| Compound | Symmetry | System | Method | Result | measured |
|---|---|---|---|---|---|
| BaCrLaO$_{4}$ | I4mm, #107 | - | r2SCAN+U | absolute value of eQV_zz/h at the lanthanum nucleus 55.7 MHz; highest NQR transition frequency for La 11.9 MHz; principal EFG component V$_{zz}$ at the Cr site 2.28 ×10²¹ V/m²; asymmetry parameter of the electric field gradient at Cr 0.00; absolute value of eQV_zz/h at the chromium nucleus 8.28 MHz; highest NQR transition frequency for Cr 4.14 MHz | - |
| Ag$_{3}$Cl$_{2}$F$_{6}$Pu | C2/m, #12 | - | r2SCAN+U | ħω_p 0.34 eV; root mean square (RMS) electron velocity on the Fermi surface 0.67 ×10⁵ m/s; ρ·λ 416 ×10⁻¹⁶ Ω m²; smallest intraband plasma frequency 0.23 eV; largest principal plasma frequency 0.41 eV; ρ × λ (best axis) 325 ×10⁻¹⁶ Ω m² | - |
| O$_{6}$PtRhSr | P312, #149 | - | r²SCAN | net magnetization 0.0 μB per atom | - |
| Au$_{3}$Ga$_{4}$RhSr$_{2}$ | P$\bar{4}$m2, #115 | - | r²SCAN | optical reflectivity R at 450 nm 57 %; optical reflectivity R at 550 nm 64 %; optical reflectivity R at 633 nm 68 %; optical reflectivity R at 650 nm 68 % | - |
| ilesite (MnSO$_{4}$·4H$_{2}$O) | - | - | r2SCAN+U+rVV10 | effective mass of holes at 16° to the ab-plane normal 8.7 m_e; hole effective mass at 16° from the a axis 12 m_e | - |
| C16H8F8I4S2 | P-1 | - | r2SCAN+rVV10 | conduction-band effective mass at 4° from [11$\bar{1}$] 0.36 m_e; conduction-band effective mass at 13° from [101] 2.9 m_e; conduction-band effective mass at 7° from [1$\bar{1}$0] 7.1 m_e | - |
| Ag$_{2}$K$_{2}$SnTe$_{4}$ | Fmm2, #42 | Mössbauer hyperfine parameters of 119Sn | r2SCAN+rVV10 | δ$_{IS}$ (Sn, rel. to CaSnO$_{3}$ or SnO$_{2}$) 1.89 mm/s; Sn quadrupole splitting -0.07 mm/s; principal EFG component V$_{zz}$ at the Sn site 0.75 ×10²¹ V/m²; asymmetry parameter of the electric field gradient at Sn 0.72 | - |
| HfNa$_{3}$S$_{6}$V$_{2}$ | C2/m, #12 | - | r²SCAN | principal EFG component V$_{zz}$ at the Hf site 7.09 ×10²¹ V/m²; asymmetry parameter of the electric field gradient at Hf 0.15; absolute value of eQV_zz/h at the hafnium nucleus 577 MHz; highest NQR transition frequency for Hf 123 MHz; principal EFG component V$_{zz}$ at the V site -4.68 ×10²¹ V/m²; asymmetry parameter of the electric field gradient at V 0.55 | - |
| Ca$_{3}$In$_{11}$ | Immm, #71 | - | r²SCAN | CIELAB lightness 87; CIELAB a* -1; yellowness (b*) -2; colour coordinate C* (CIELAB) 2 | - |
| HfCo4Rh | F-43m | - | r²SCAN | DOS(E$_{F}$) 0.72 per eV per atom | - |
| Cl$_{4}$InRbSn | I4mm, #107 | - | r2SCAN+rVV10 | m$_{h}$ (∥ ab) 0.14 m_e | - |
| C$_{4}$H$_{4}$BaO$_{6}$ | P2$_{1}$2$_{1}$2$_{1}$, #19 | - | r2SCAN+rVV10 | volume 10 Å^3/atom | volume 10.34 Å³/atom (293 K, diffraction) |
| RbAgPuCl5 | C2/c | - | r2SCAN+U | net magnetization 0.6 μB per atom | - |
| Ba3Al2F12 | Pnnm | - | r²SCAN | modulus of elasticity in shear 33.9 GPa; E-modulus 86.7 GPa; negative ratio of transverse to axial strain 0.28; density 4.83 g cm⁻³; bulk modulus under hydrostatic loading 65.6 GPa; universal anisotropic index 0.20 | - |
| La$_{3}$RhRu | P2$_{1}$/c, #14 | - | r²SCAN | (ρλ)_max (worst transport axis) 67.0 ×10⁻¹⁶ Ω m² | - |
| BiRuSc$_{4}$ | C2/c, #15 | - | r²SCAN | number of electrons in occupied 3d states per Sc atom 1.8; occupied Sc 3d band center relative to the Fermi level -1.63 eV; number of electrons in occupied 4d states per Ru atom 7.5; occupied Ru 4d band center relative to the Fermi level -2.53 eV; number of electrons in occupied 6s states per Bi atom 1.7; occupied Bi 6s band center relative to the Fermi level -11.49 eV | - |
| In$_{2}$La$_{8}$Pd | Immm, #71 | - | r²SCAN | DOS(E$_{F}$) 1.09 per eV per atom | - |
| YRhGe | Cmcm | - | r²SCAN | volume 19 Å^3/atom | - |
| In$_{2}$Pt$_{9}$Zn | P4/mmm, #123 | - | r²SCAN | optical reflectivity R at 450 nm 59 %; optical reflectivity R at 550 nm 70 %; optical reflectivity R at 633 nm 63 %; optical reflectivity R at 650 nm 62 % | - |
| NiMn5(PO4)6 | R3 | - | r2SCAN+U shifted to the HSE06 gap | n$_{∞}$ 2.09; electronic part of the relative permittivity (ε$_{el}$) 4.36; optical constant n at 589 nm 2.14; Δn (long-wavelength limit) 0.089; birefringence value (Δn) at λ = 589 nm 0.024; E$_{onset}$ (direct absorption, α = 1/μm) 1.51 eV | - |
| Ba$_{2}$SiTe$_{5}$ | Pnma, #62 | - | HSE | calculated direct band gap 0.89 eV; calculated E$_{g}$^SOC 0.62 eV; calculated direct band gap with SOC 0.85 eV | - |
| InPSr$_{3}$ | C2/m, #12 | - | r2SCAN+rVV10 | imaginary part of the interband dielectric function at 3 eV 7.9; imaginary part of the interband dielectric function at 5 eV 3.5 | - |
| RuOsTe4 | P2/m | - | r²SCAN | hole effective mass at 22° from the a axis 0.34 m_e; hole effective mass along the b axis 0.46 m_e; effective hole mass 18° away from the [10$\bar{1}$] direction 0.77 m_e | - |
| Br$_{8}$CrIn$_{2}$ | C2/m, #12 | - | r2SCAN+U+rVV10 shifted to the HSE06 gap | calculated optical absorption onset relative to E$_{g}$ 0.00 eV; E$_{onset}$ (direct absorption, α = 10/μm) 4.71 eV; direct-transition absorption coefficient α(589 nm) 0.00 per μm; ideal solar cell efficiency for a 0.5 μm thick absorber with direct absorption only 6.8 % | - |
| MgNiO$_{7}$P$_{2}$ | P2$_{1}$/c, #14 | - | r2SCAN+U | incompressibility 127 GPa | - |
| CH3N5 | P212121 | - | r2SCAN+rVV10 | distance to the convex hull 214 meV/atom; atomisation energy per atom 4.28 eV/atom; density 1.80 g cm⁻³ | - |
| Cs3NaMnCl6 | R-3c | - | r2SCAN+U+rVV10 | largest spin magnetic moment in an atom-centered sphere 4.51 μB; mean spin-splitting energy over the uppermost 1 eV of the occupied bands 0.001 eV; mean spin splitting ⟨ΔE$_{s}$⟩ of the empty bands (lowest 1 eV) 0.007 eV; min E(other magnetic orders) − min E(altermagnetic orders) 0.0 meV per magnetic atom | - |
| Br$_{3}$Ca$_{6}$N$_{2}$P | C2/m, #12 | - | r²SCAN | average electron effective mass 0.65 m_e | - |
| Co$_{3}$F$_{11}$Li$_{4}$O | P1, #1 | - | HSE | calculated direct band gap 3.35 eV | - |
| C18H15NO4 | P-1 | - | r2SCAN+rVV10 shifted to the HSE06 gap | E$_{onset}$ (direct absorption, α = 1/μm) 2.86 eV; calculated optical absorption onset relative to E$_{g}$ 0.15 eV; E$_{onset}$ (direct absorption, α = 10/μm) 2.89 eV; direct-transition absorption coefficient α(589 nm) 0.00 per μm; ideal solar cell efficiency for a 0.5 μm thick absorber with direct absorption only 5.9 % | - |
| F$_{6}$Li$_{2}$Rh | P4$_{2}$/mnm, #136 | - | r²SCAN | spontaneous magnetization 0.12 T | - |
| GaGe$_{2}$Sr | P$\bar{3}$m1, #164 | - | r²SCAN | (ρλ)_max (worst transport axis) 136 ×10⁻¹⁶ Ω m² | - |